Computed values

Within r2SCAN+SOC, tetragonal CaRu2C2(1 0 0) surface (I4/mmm) (3.8 Å thick film) is found to have a surface energy of 1.44 J/m².
A neutral Ni vacancy in HfPdNiAl (P63mc) (32-atom cell) was studied in r²SCAN, where its density of states within about 0.4 eV of the Fermi level equals 0.514 states/eV per atom.
Y4SnSiS2 (I-4m2) was studied in PET-OMAD-S (machine-learned potential), where its transverse speed of sound in a polycrystal equals 2.936 km/s and its elastic Debye temperature equals 338.6 K.
monoclinic In2Al4Te5Se (Cm) was studied in r2SCAN+D3(BJ), where its volume equals 31.9 Å³ per atom.
Selenium-site chlorine (Cl_Se) (site 1 of 5) in monoclinic ordered CdSe0.625Te0.375 (Pm) (1/10 substitution) was studied in PET-OMAD-S (machine-learned potential), where its substitution energy equals 0.00 eV.
Within MACE-MPA-0 (machine-learned potential), a neutral missing nickel atom (v_Ni) (next to 1 Ni and 11 Pt) in orthorhombic Pt13Ni3 (Amm2) (32-site supercell, μ_Ni at the Ni-rich limit) is found to have a formation energy of 1.11 eV.
A neutral missing indium atom (v_In) in orthorhombic Sr5Ag2In (Fmmm) (simulation box of 32 atoms) was studied in HISS, where its density of states within about 0.4 eV of the Fermi level equals 0.627 states/eV per atom.
Within r²SCAN, oxygen-site carbon (C_O) (6-fold site) in trigonal Ba3SrTa2O9 (P-3m1) (doped with 3.7% carbon) (remark: doubtful: differences from other cells or methods may come from unequal k-meshes, smearings or other settings) is found to have a largest spin moment on one atom of 1.200 μB.
A neutral arsenic-on-phosphorus antisite defect (As_P) (next to 4 Ga) in tetragonal InGaPAs (P-4m2) (simulation box of 32 atoms) was studied in PBEsol, where its calculated widest gap near the Fermi level equals 0.358 eV and its calculated gap between filled and empty levels equals 0.358 eV.
V substituting for Sn in NbSnS2Se2 (P-3m1) (1 in 4) was studied in r²SCAN (remark: doubtful: it includes the strain energy of another functional's geometry), where its substitution energy equals -1.37 eV.
rhombohedral Zn2Al3GaSe8 (R-3m) was studied in r²SCAN, where its mean electron effective mass equals 0.24 electron masses.
Within r²SCAN, tetragonal UBiTe(0 0 1) surface (P4/nmm) (8.9 Å thick film) is found to have a net magnetic moment of 0.93 μB per atom.
Within HSE06, tetragonal Fe4CoPt2Ni(1 1 0) surface (P4mm) (5.7 Å thick film) (remark: doubtful) is found to have a spin polarisation near the Fermi level of -7.53 %.
A neutral missing lithium atom (v_Li) in tetragonal LiSrP (P4/nmm) (simulation box of 24 atoms) was studied in vdW-DF-cx, where its calculated widest gap near the Fermi level equals 0.974 eV and its calculated gap between filled and empty levels equals 0.000 eV.
Within PBEsol, cubic BaPdSn (P2_13) is found to have a density of states within about 0.4 eV of the Fermi level of 0.375 states/eV per atom.
A free-standing 2D crystal of O3-CoO2 (2 layers thick) was studied in PBEsol+DMFT, where its largest lasting moment of a d shell in the paramagnet equals 0.659 μB, its largest instantaneous moment of a d shell equals 1.557 μB and its mass enhancement of the quasiparticles equals 1.888.
monoclinic Y2GaSnGe (Cm) was studied in HSE06, where its calculated band gap equals 0.00 eV.
Within HSE06, GaTaO4 (I41md) is found to have a calculated widest gap near the Fermi level of 4.071 eV and a calculated gap between filled and empty levels of 4.071 eV. As measured, GaTaO4 (P2/c) has a band gap of 4.61 eV (powder, diffuse reflectance).
Within HISS+SOC, orthorhombic HfZrSn (Pnma) is found to have a calculated band gap of 0.00 eV.
A neutral W vacancy in WFeIr6 (P4/mmm) (32-atom cell, from the pure elements) was studied in MACE-MPA-0 (machine-learned potential), where its formation energy equals 3.43 eV.
A neutral missing carbon atom (v_C) (site 2 of 2) in trigonal Ti3Ta3C4Si2 (P-3m1) (48-atom supercell, referenced to the pure elements) was studied in r²SCAN, where its formation energy equals 2.38 eV.
Within PBEsol, Cs2ZnSi (Cmcm) (remark: without LO-TO splitting) is found to have a highest zone-center phonon frequency of 342 cm⁻¹.
Co substituting for Ni in CdNiC2O6 (R-3) (1 in 7) was studied in PBEsol, where its net spin moment of the cell equals 15 μB and its largest spin moment on one atom equals 2.562 μB.
tetragonal Li2TlI2Cl (I-42m) was studied in HSE06, where its mean electron effective mass equals 0.49 electron masses.